Simulation summary

With DFT-r2SCAN, we obtain for Ge$_2$SnSSe$_2$ (C2, monoclinic) (C2 order with 50% unlike pairs) a mass per unit volume of 5.164 g/cc, an average nearest-neighbor distance ⟨d$_{NN}$⟩ of 2.588 angstrom, a length of lattice vector a of 6.935 angstrom, a b of 13.10 angstrom, a unit cell dimension c of 6.926 angstrom and a conventional unit-cell parameter β of 111.8 deg.

Calculations on In2Ga2BAs5 (R3m) (-4.5% biaxial strain in the (0001) plane) with DFT-HSE06 yield an electronic density of states near the Fermi level (within about 0.2 eV) of 0.022 states/eV per atom.

With DFT-r2SCAN, we obtain for CoPd2AuIn2 (P-4m2) a V/N of 18 Å³/atom.

Calculations on Sc$_2$MnPt$_9$ (I4/mmm, tetragonal) (I4/mmm order with 67% unlike pairs) with r2SCAN+rVV10 (remark: not the ground state; doubtful: it includes the strain energy of another functional's geometry) yield a formation energy per atom of -0.9 eV/atom.

Measurements on Nd2CuO4 (I4/mmm) at ambient pressure find a volume of 13.57 Å³/atom (293 K, diffraction). Calculations on Nd$_2$CuO$_4$ (I4/mmm, tetragonal) (at 1.5 GPa) with PET-OMat-S (machine-learned potential) yield a V/N of 14 Å³/atom.

With rVV10, we obtain for FeV2TeS5 (Cm) (on the lattice of FeNb2TeS5) an electronic density of states near the Fermi level (within about 0.2 eV) of 0.597 states/eV per atom, a spin polarization near the Fermi level of -65.57 % and a largest single-site spin moment (m$_{max}$) of 2.328 Bohr magnetons.

Calculations on Mn$_2$Ti$_3$AlS$_8$ (R-3m, rhombohedral) with DFT-r2SCAN yield a magnetization M of 0.5 μ_B/atom.

With DFT-PBEsol, we obtain for In$_2$AlP$_3$ (Cmcm, orthorhombic) a V/N of 19 Å³/atom.

Calculations on SrH$_2$F$_4$ (Fddd, orthorhombic) with DFT (LDA) yield a CBM effective mass of 0.55 m0.

With DFT-PBEsol, we obtain for FeAu7 (I4/mmm) a mass per unit volume of 17.99 g/cc, an average nearest-neighbor distance ⟨d$_{NN}$⟩ of 2.853 angstrom, a length of lattice vector a of 5.705 angstrom, a unit cell dimension c of 8.134 angstrom and a mean Fe-site bond distance (CN = 12) of 2.860 angstrom.

Calculations on Ca$_3$Ti$_2$O$_7$ (Cmc2$_1$, orthorhombic) (at 10 GPa) with DFT-PBEsol yield a V/N of 11 Å³/atom.

Calculations on MgCuCl$_3$ (R-3, rhombohedral) with PET-OMAD-S (machine-learned potential) yield an isotropic shear modulus μ (Hill approximation) of 6.97 GPa, a polycrystalline Young's modulus (Hill) of 18.31 GPa, an elastic stiffness constant C$_{11}$ of 66.39 GPa, an elastic stiffness constant C$_{12}$ of 29.56 GPa, an elastic stiffness constant C$_{13}$ of 4.40 GPa and an elastic stiffness constant C$_{33}$ of 9.05 GPa.